Calculated properties

DFT-PBE run on tetragonal GeSc2Te4 [I-4m2] (remark: doubtful: the gap is so narrow that the bands may be inverted) finished: hole effective mass m_h* harmonically averaged over directions = 0.231 m0
PW91 run on rhombohedral AgAl [R-3m], uniaxial strain ε = -2% along [1-100] finished: theoretical energy band gap = 0.0 eV
PET-OMat-S (machine-learned potential) run on AgScTe2 [I-42d], at 1 GPa finished: enthalpy relative to the P-4m2 phase = -1.91 meV/atom
PET-OMat-S (machine-learned potential) run on tetragonal YScSi [I4/mmm] finished: volume = 23 A^3/atom
DFT-PBE run on orthorhombic SiC [Pmm2] finished: electronic density of states near the Fermi level (within about 0.2 eV) = 0.146 states/eV per atom
DFT-PBE run on tetragonal Bi2InN3 [I4/mmm] (remark: doubtful) finished: electronic density of states near the Fermi level (within about 0.2 eV) = 0.047 states/eV per atom
MACE-MPA-0+D3(BJ) (machine-learned potential) run on tetragonal HfZrO4 [I41/a] finished: ΔE (vs. C2/m phase) = -24.33 meV/atom
DFT (r2SCAN) run on gamma-TiAl [P4/mmm] (remark: without LO-TO splitting) finished: top zone-centre optical mode = 312 cm^-1
DFT (LDA) run on hexagonal WReS2Te2 [P-6m2] finished: electronic density of states near the Fermi level (within about 0.2 eV) = 0.339 states/eV per atom
DFT-PBEsol run on tetragonal Sr2TiTaO6 [P4/mmm], +3% shear, axes [110] and [001] finished: mean NN distance = 2.122 Å, shortest center-to-vertex distance in the Ta coordination polyhedron = 1.984 Å, longest Ta–X distance (X = first-shell neighbor) = 1.986 Å
PET-OMat-S (machine-learned potential) run on monoclinic In2Ga3AlN6 [Cm] finished: lowest optical-branch frequency at the BZ center (negative for an imaginary mode) = 85.77 cm^-1
rigid-ion Morse (force field) run on pyrite-type SnO2 [Pa-3] finished: volume = 11 A^3/atom; vs lab value: SnO2 (P42/mnm): volume = 11.91 Å³/atom (diffraction)
rSCAN run on tetragonal SnGe2 [I4/mmm] finished: electronic density of states near the Fermi level (within about 0.2 eV) = 0.485 states/eV per atom, ⟨v_F⟩ = 12.68 10⁵ m/s
hybrid DFT (HSE06) run on orthorhombic Y2Sc5InN8 [Cmmm], +0.75% shear, axes [010] and [001] finished: theoretical direct band gap = 1.496 eV
DFT-PBEsol run on trigonal GaAl2As3 [P3m1], uniaxial strain ε = +0.8% along [1-100] finished: volume = 23 A^3/atom
PW91 run on monoclinic Al4P3As [Cm] finished: theoretical direct band gap = 1.745 eV
DFT-PBE run on rhombohedral PbSi4CGe4 [R3m], under an applied pressure of 4 GPa finished: electronic density of states near the Fermi level (within about 0.2 eV) = 0.232 states/eV per atom
MACE-MPA-0 (machine-learned potential) run on monoclinic Ga3AlSb4 [Cm], under biaxial strain of +2.4% in the (001) plane, other dimensions fixed finished: strain energy per atom = 11.89 meV/atom, avg. in-plane stress (+ = tension) = 2.524 GPa
DFT-PBE run on monoclinic HgBe3S4 [Pm], under an applied pressure of 4.5 GPa (remark: doubtful) finished: effective mass of electrons = 0.40 m0
MS2 run on monoclinic Cs2Y2S3O [Pm] finished: ΔH_f = -2.2 eV atom⁻¹
PBE+D3(BJ) run on monoclinic GaB5N4P2 [Cm] finished: ΔH_f = -0.3 eV atom⁻¹
DFT (LDA) run on orthorhombic KRbFBr [Pmmm] finished: volume = 25 A^3/atom
PET-MAD-S 1.6 (machine-learned potential) run on monoclinic Au3CuSn4 [P2/m], biaxially strained by -1.6% in the (010) plane finished: strain energy per atom = 4.062 meV/atom, avg. in-plane stress (+ = tension) = -1.903 GPa
PET-OMat-S (machine-learned potential) run on LuNbO4 [P-4m2] finished: volume = 11 A^3/atom
DFT-PBEsol run on Ga4Sn3Pb [I-42m] finished: lattice parameter a = 7.762 Å, lattice parameter c = 6.162 Å, density = 7.535 g/cm^3, mean NN distance = 2.828 Å, shortest center-to-vertex distance in the Sn coordination polyhedron = 2.803 Å, longest Sn–X distance (X = first-shell neighbor) = 3.081 Å
DFT-PBE run on Co5Ag6Ir [P3m1] finished: magnetization M = 0.7 μB/atom
HSE06+D3(BJ) run on cuprite (Cu2O) finished: theoretical direct band gap = 2.097 eV; vs lab value: band gap = 2.1 eV (direct)
GFN1-xTB (tight binding) run on Ti2AlO4 [Fd-3m], at 6 GPa finished: volume = 9 A^3/atom
DFT-PBE run on Cr2FeRuN [P4/mmm], at 4.5 GPa finished: volume = 11 A^3/atom
DFT (r2SCAN) run on bcc W finished: lattice parameter a = 3.168 Å, density = 19.20 g/cm^3, mean NN distance = 2.744 Å; vs lab value: a = 3.16 Å (bcc, pyrolytic deposit), density = 19.1 g/cm³ (288 to 293 K)
DFT (r2SCAN) run on C15 ZrV2 [Fd-3m] finished: electronic density of states near the Fermi level (within about 0.2 eV) = 2.033 states/eV per atom, elastic modulus C11 = 147.7 GPa, elastic modulus C12 = 142.6 GPa, elastic modulus C44 = -8.89 GPa
LAK run on NaAgSc2Te2Se2 [P4/mmm], +3.6% shear strain between [110] and [001] finished: electronic density of states near the Fermi level (within about 0.2 eV) = 0.222 states/eV per atom, strain energy per atom = 2.688 meV/atom, shear stress component = 0.926 GPa